First-principles data

crystal, symmetry, case, theory, remark, result, measured
tetragonal As3Sc2Y, I4/mmm, -, HSE06, doubtful: it includes the strain energy of another functional's geometry, formation energy -1.65 eV per atom, -
rhombohedral BrIN2Sr4, R-3m, -, PBEsol, -, formation energy -1.34 eV per atom, -
cubic Co2FeGa, Fm-3m, at 1.5 GPa, PBEsol+SOC, -, magnetic moment 1.25 μB per atom, Co2FeGa (Fm-3m) at ambient pressure: saturation moment per atom 1.26 μB
triclinic AgI6Na, P-1, -, LC-ωPBE, doubtful: it relaxed to a cell whose proportions differ from the given one's by over 8%, theoretical smallest direct gap 5.455 eV, -
monoclinic LaLi2SSbTe3, Pm, -, r2SCAN, -, volume 28.8 Å³ per atom, -
trigonal CuZrF6 (copper(II) hexafluorozirconate), P-3, -, PBEsol, -, density of states within about 0.4 eV of the Fermi level 0.276 states/eV per atom; spin polarisation near the Fermi level -97.09 %; largest spin moment on one atom 0.728 μB; energy relative to the R-3 order 73.01 meV/atom, -
cubic AlAuNb6, Pm-3, -, PBEsol, -, theoretical band gap 0.00 eV, -
cubic FeZn12, Im-3, -, mBEEF, -, density of states within about 0.4 eV of the Fermi level 0.341 states/eV per atom; spin polarisation near the Fermi level -7.75 %; largest spin moment on one atom 2.527 μB, -
tetragonal Ag3MnTi4, P4/mmm, -, r2SCAN, -, density 7.320 g/cm³; mean distance to the nearest neighbour 2.755 Å; lattice constant a 2.939 Å; lattice constant c 14.96 Å; mean distance from the Ag site to its 14 nearest neighbours 3.045 Å, -
tetragonal PdRuSi2, P4mm, on the lattice of NiPdSi2, r2SCAN, -, mean distance to the nearest neighbour 2.348 Å; mean distance from the Ru site to its 10 nearest neighbours 2.606 Å, -
orthorhombic HfO2 (hafnium(IV) oxide), Pmn21, -, HSE06, -, longest distance from Hf to its first shell of neighbours 2.283 Å, -
MgHfPb2O6, F-43m, -, HSE06, -, density 8.444 g/cm³; mean distance to the nearest neighbour 2.213 Å; lattice constant a 8.248 Å; mean distance from the Mg site to its 12 nearest neighbours 2.916 Å, -
orthorhombic BeHgSe5Zn3, C222, C2 order with 40% unlike pairs, PET-OMat-S (machine-learned potential), -, elastic Debye temperature 249.0 K, -
rhombohedral B4CCl6O, R3m, -, TASK, doubtful, hole mass (harmonic mean over directions) 5.403 m_e, -
tetragonal CrIr6Nb, P4/mmm, -, r2SCAN, -, density of states within about 0.2 eV of the Fermi level 0.631 states/eV per atom; spin polarisation near the Fermi level 35.66 %; largest spin moment on one atom 2.564 μB, -
tetragonal CuInPd2, P4/mmm, -, r2SCAN, -, volume 15.2 Å³ per atom, -
C7H7NO3S, P-1, at 2 GPa, HSE06+D3(BJ), -, theoretical smallest direct gap 2.914 eV, -
tetragonal CuGe4Se3Te2, I4mm, at 4 GPa, optB88-vdW, -, theoretical band gap 0.00 eV, -
tetragonal GeInSrZn2, I4mm, -, PET-OMAD-S (machine-learned potential), -, elastic constant C44 20.98 GPa; Poisson's ratio (Hill average) 0.301; longitudinal speed of sound in a polycrystal 3.704 km/s; transverse speed of sound in a polycrystal 1.978 km/s; elastic Debye temperature 236.7 K, -
Ir2Pt7, P-31m, -, MACE-MPA-0 (machine-learned potential), -, shear modulus (Hill average) 78.27 GPa; Young's modulus (Hill average) 214.3 GPa; elastic constant C11 391.8 GPa; elastic constant C12 222.1 GPa; elastic constant C13 205.1 GPa; elastic constant C33 402.9 GPa, -
orthorhombic Fe5V, Cmmm, -, PET-OMat-S (machine-learned potential), -, volume 11.7 Å³ per atom, -
monoclinic CoF4Pb, C2/m, -, HSE06, -, electron effective mass 1.23 electron masses, -
trigonal CSiTiV, P-3m1, -, PBEsol, -, elastic constant C33 359.7 GPa; elastic constant C44 182.0 GPa; Poisson's ratio (Hill average) 0.218; longitudinal speed of sound in a polycrystal 8.812 km/s; transverse speed of sound in a polycrystal 5.292 km/s; elastic Debye temperature 765.9 K, -
tetragonal BFeY, P4/nmm, at 8 GPa, LDA, -, volume 13.3 Å³ per atom, -
orthorhombic CoGeHf, Pnma, -, r2SCAN, -, volume 14.9 Å³ per atom, -
triclinic C24H22N2O4, P-1, at 1.5 GPa, r²SCAN+D3(BJ), -, longest distance from H to its first shell of neighbours 1.093 Å, -
tetragonal Au2CuIn, P4/mmm, on the lattice of Ni2CuIn, MGGAC, -, theoretical band gap 0.00 eV, -
tetragonal Al2WZn, I4/mmm, -, PBEsol, -, formation energy -0.12 eV per atom, -
cubic F6KRb2Y, -, -, LDA, -, theoretical smallest direct gap 6.142 eV, -
C8H7BrO2, P-1, at 8 GPa, r²SCAN+D3(BJ), -, theoretical band gap 2.07 eV, -
Hf2Ti4NiSb, Pm, -, r2SCAN, -, formation energy -0.23 eV per atom, -
nickeline (nickel monoarsenide), P63/mmc, -, LDA, without LO-TO splitting, highest zone-center phonon 297 cm⁻¹, -